| Compound | Symmetry | Case | Method | Remark | Result | measured |
|---|---|---|---|---|---|---|
| V4C3N | Pm-3m | - | LDA | - | formation energy -0.8 eV/atom | - |
| SnGe5 | P3m1 | - | PBE | - | lattice constant a 4.182 Å; lattice constant c 10.27 Å; density 5.141 g/cm³; mean distance to the nearest neighbour 2.523 Å | - |
| Hf2Au | I4/mmm | -2.25% [100] uniaxial strain | PET-OMat-S (machine-learned potential) | - | energy relative to the unstrained cell 4.236 meV/atom; uniaxial stress, positive in tension -2.920 GPa | - |
| ScAu2 | I4/mmm | - | LDA | - | density of states within about 0.2 eV of the Fermi level 0.345 states/eV per atom; mean Fermi velocity 5.826 10⁵ m/s | - |
| Cr2AlAs | P21 | (100) in-plane biaxial strain of -3% | PBEsol | doubtful | energy relative to the unstrained cell 23.83 meV/atom | - |
| 10H-zinc sulphide | P63mc | (0001) in-plane biaxial strain of +1.6%, no out-of-plane cell relaxation | PBE | - | hole mass (harmonic mean over directions) 0.367 m_e; energy relative to the unstrained cell 4.757 meV/atom; mean in-plane stress, positive in tension 2.515 GPa | unstrained ZnS (wurtzite, P63mc): hole mass 0.6 m_e |
| SbInSe2Te | R3m | - | PET-OMAD-S+D3(BJ) (machine-learned potential) | - | bulk modulus 50 GPa | - |
| LaAlSc2O6 | P-3m1 | - | PBEsol | - | formation energy -3.2 eV/atom | - |
| β-NaFeO2-type magnesium silicon nitride | - | +1.2% [010] uniaxial strain | PBEsol | - | energy relative to the unstrained cell 0.975 meV/atom; uniaxial stress, positive in tension 2.458 GPa | - |
| B20 iron monosilicide | - | - | RPBE | - | formation energy -0.5 eV/atom | formation enthalpy -78 kJ/mol |
| VMo2N3 | P-6m2 | (11-20) in-plane biaxial strain of +0.8% | LDA | - | density of states within about 0.4 eV of the Fermi level 0.494 states/eV per atom | - |
| zinc metastannate | R32 | - | PBEsol | - | computed band gap 1.1 eV | ZnSnO3 (R-3): optical gap 3.7 eV (at an unstated temperature, by optical absorption) |
| ordered Hg0.2Cd0.8S0.8Se0.2 | I-4m2 | - | PBE | - | hole mass (harmonic mean over directions) 0.218 m_e | - |
| GaInN2 | Cm | - | r2SCAN | - | hole mass (harmonic mean over directions) 0.175 m_e | - |
| CrMn3O8 | C2/m | - | optB88-vdW | - | density of states within about 0.4 eV of the Fermi level 0.315 states/eV per atom; spin polarisation near the Fermi level -36.37 %; largest spin moment on one atom 2.470 μB | - |
| ordered In0.5Ga0.5P0.5As0.5 | P-4m2 | (110) in-plane biaxial strain of -3.6% | PET-OMat-S (machine-learned potential) | - | lowest optical phonon at the zone centre (negative if imaginary) 54.06 cm⁻¹ | - |
| ordered MgGe0.5Si0.5O3 | R3 | - | rigid-ion Morse (force field) | without LO-TO splitting | highest zone-center phonon 892 cm-1 | - |
| BaPbZr2O6 | P4/mmm | - | r2SCAN | - | electron effective mass 0.88 m_e | - |
| Pd2HgAg | C2/m | -1% biaxial strain in the (010) plane | PBE | - | volume 17 Å³/atom | - |
| K3Au3Bi2 | P-6m2 | - | r2SCAN+D3(BJ) | - | formation energy -0.1 eV/atom | - |
| SnSi2Ge3 | I-4m2 | - | r2SCAN | - | volume 24 Å³/atom | - |
| anatase HfO2 | I41/amd | +2.4% shear strain between [110] and [001] | TPSS | - | computed band gap 4.6 eV | unstrained HfO2 (monoclinic, P21/c): band gap 6.0 eV (approximate) |
| SnPtS4 | - | free-standing 2D crystal | PBE | - | electron affinity 4.9 eV | - |
| strontium aluminum tantalate | P4/mmm | under 8 GPa pressure | TPSS | - | computed band gap 1.1 eV | - |